DFT results

Calculations on wurtzite MgTe (P63mc) (-0.75% biaxial strain in the (0001) plane) with MACE-MPA-0+D3(BJ) (machine-learned potential) yield a volume of 32.8 Å3/atom. As measured, unstrained MgTe (P63mc) has a volume of 33.00 Å³/atom (diffraction). Calculations on SSeZn₂ (R3m, no. 160) (uniaxial [11̄00] strain of +0.75%) with PBE yield a volume of 21.8 Å3/atom.